AgLiSe in #123 by PBE => mean atomic volume 24.3 Å^3/atom
YSc6AlN8 in C2/m, +0.8% uniaxial strain along [001] by PBE => mean atomic volume 11.7 Å^3/atom
AgCuAs2Se2 in #31 by PET-OMat-S (machine-learned potential) => mean atomic volume 24.1 Å^3/atom
CrMoN2 in #164, P-3m1 atomic arrangement with 12% mixed pairs by PBE => mean atomic volume 9.2 Å^3/atom
Pb3ZrSn2O9 in #164 by r2SCAN+rVV10 => mean atomic volume 13.7 Å^3/atom
B2 iron monoaluminide by PW91 => mean atomic volume 11.9 Å^3/atom [lab value: volume 12.32 Å³/atom (diffraction)]
ordered GaP0.25As0.75 in #7 by PBEsol => mean atomic volume 22.0 Å^3/atom
Fe2Co3Pt3 in #99, -0.5% [100] uniaxial strain by PBEsol => mean atomic volume 12.5 Å^3/atom
Rb (elemental rubidium) in #1 by SevenNet-l3i5 (machine-learned potential) => mean atomic volume 95.4 Å^3/atom [lab value: Rb (Im-3m): volume 88.14 Å³/atom (77 K, diffraction)]
CoTi in #166 by PBEsol => mean atomic volume 13.0 Å^3/atom
Sn2Si2CGe3 in #160, at 1 gigapascals by r2SCAN => mean atomic volume 21.8 Å^3/atom
HfNiSi4 in #38, at 4 gigapascals by PBE => mean atomic volume 14.1 Å^3/atom
Hf2SiN4 in Fd-3m, +3% biaxial strain in the (111) plane by PET-MAD-S 1.6 (machine-learned potential) => mean atomic volume 11.9 Å^3/atom
rock salt lutetium monoselenide by LDA => mean atomic volume 20.8 Å^3/atom [lab value: volume 21.67 Å³/atom (diffraction)]
Ga2B3N4As in #160 by PBE+D3(BJ) => mean atomic volume 9.5 Å^3/atom
Tb2Pt3Ni4In16 in #65 by PBE => mean atomic volume 21.4 Å^3/atom